Calculations on NbAgIn2 in P4/mmm with LDA yield a volume of 18 Å³ per atom.
Calculations on Ga₄CdP₄Se in R3m (ε_[0001] = -1%, uniaxial) with MACE-MPA-0 (machine-learned potential) yield a volume of 22 Å³ per atom.
With PET-MAD-S 1.6+D3(BJ) (machine-learned potential), we obtain for SrRa₃O₄ in Cmmm a volume of 22 Å³ per atom.
With r2SCAN, we obtain for TiZrGe in I4/mmm a volume of 18 Å³ per atom.
With CHGNet 0.3.0 (machine-learned potential), we obtain for Zn₂Pt₂IrNiTa₂ in C222 (biaxially strained by -0.8% in the (001) plane) a volume of 15 Å³ per atom.
With r2SCAN, we obtain for ordered Cd₀.₂₅Zn₀.₇₅Se₀.₂₅Te₀.₇₅ in Amm2 a volume of 29 Å³ per atom.
Calculations on Ta5Pd2 in I4/mmm with HISS yield a volume of 17 Å³ per atom.
Calculations on Hf₃BN₂ in Immm (biaxially strained by -2.25% in the (001) plane) with PBEsol yield a volume of 12 Å³ per atom.
Calculations on SnCsFBr₂ in P2₁/m (at 6 GPa) with BEEF-vdW yield a volume of 27 Å³ per atom.
With LDA, we obtain for Bi₃Sb₂S in P-3m1 a volume of 29 Å³ per atom.
When SiP (Cmc21) is measured, the volume is 20.64 Å³/atom (293 K, diffraction). Calculations on SiP in R-3m with r²SCAN+D3(BJ) yield a volume of 20 Å³ per atom.
With PET-MAD-S 1.6 (machine-learned potential), we obtain for Al₂RuTi₃N₂ in P3m1 a volume of 13 Å³ per atom.